First-principles data

tantalum aluminum carbide (Ta3Al2C) (P4132, cubic), (001)-oriented surface, 8.8 Å thick by WC => work function 4.1 eV
ordered InSe0.75S0.25, antimony at the selenium position (site 3 of 3) in a sheet, 1/12 substitution by DFT (r2SCAN) => substitution energy 2.3 eV
VNbO4 (P2/c), (001) surface, 7.5 Å film by MACE-MPA-0 (machine-learned potential) => surface energy 1.1 J/m²
hafnium vanadium germanide (HfVGe) (P4/nmm, tetragonal), (001)-oriented surface, 21.6 Å thick by DFT (PBEsol) => work function 3.1 eV
rutile NiF2 (P42/mnm), Cu substituting for Ni, 1 in 8 by N12 (remark: doubtful: it includes the strain energy of another functional's geometry) => substitution energy 0.7 eV
rhombohedral indium monoselenide, 2D slab, number of layers: 1 by PBEsol+D3 => electron affinity 4.3 eV [experiment: InSe (layered, R3m): electron affinity = 4.45 eV (few layers)]
beta1-potassium hexafluorouranate(IV), (10-10)-oriented surface, 22.7 Å thick by hybrid DFT (HSE06) => ionization potential 5.0 eV
cerium iridium germanide (CeIr2Ge2) (P4/nmm, tetragonal), (100)-oriented surface, 8.4 Å thick by SOGGA => work function 4.2 eV
aluminum monoxycarbide (110) surface (I-42d, tetragonal), 9.4 Å thick by DFT (PBEsol) => calculated smallest direct gap 1.412 eV
titanium ruthenium cobalt germanide (TiRuCoGe) (F-43m, cubic) by PET-OMat-S (machine-learned potential) => energy of formation -0.5 eV per atom
HfCuSi2, (100) film, about 7 Å thick, with Ag for the outermost Cu by DFT (PBEsol) => work function 4.6 eV
Ga4N3P (11-20) surface (R3m, rhombohedral), 8.3 Å thick by DFT (r2SCAN) => ionization potential 5.0 eV
Ga2AlPSb2 (Cm, monoclinic), arsenic at the antimony position, 1/10 substitution by DD-RSH-CAM => calculated widest gap near the Fermi level 1.286 eV, calculated gap between filled and empty levels 1.286 eV
RuRhCrFeP4 (Pm) by DFT (PBEsol) => mean distance from Fe to its 10 nearest neighbours 2.495 Å, mean distance from Cr to its 10 nearest neighbours 2.497 Å
La4Sn2O (I4/mmm), (100) surface, 7.2 Å film by HSE12s => calculated band gap 0.0 eV
intermetallic Y2NiIn (110) surface (P4/mmm, tetragonal), 7.2 Å thick by DFT (PBEsol) => work function 3.4 eV
calcium thiosilicate (010) surface (Fddd, orthorhombic), 11.9 Å thick by DFT (PBEsol) => electron affinity 3.3 eV
scandium gallium aluminum oxide (ScGaAl2O6) (P-3m1, trigonal), (10-10)-oriented surface, 8.2 Å thick by vdW-DF2 => electron affinity 4.1 eV
intermetallic Ag2Al3 (R-3m, rhombohedral) by DFT (PBEsol) => volume 16 Å³ per atom
intermetallic CaY5Ag3 (Amm2, orthorhombic) by PET-OMat-S (machine-learned potential) => volume 28 Å³ per atom
BeZnGe2As4 (C2, monoclinic) by PET-MAD-S 1.6 (machine-learned potential) => elastic Debye temperature 352.9 K
Ba4Zn2In (R-3m) by HISS => density of states within about 0.2 eV of the Fermi level 0.735 states/eV per atom
lanthanum iridium germanide (LaIrGe) (P63/mmc, hexagonal) by r2SCAN+SOC (remark: doubtful: it includes the strain energy of another functional's geometry) => energy of formation -0.9 eV per atom
intermetallic CeNi2Al3 (P6/mmm, hexagonal), potassium at the cerium position, 1/6 substitution by hybrid DFT (HSE06) (remark: doubtful: it includes the strain energy of another functional's geometry) => substitution energy 4.3 eV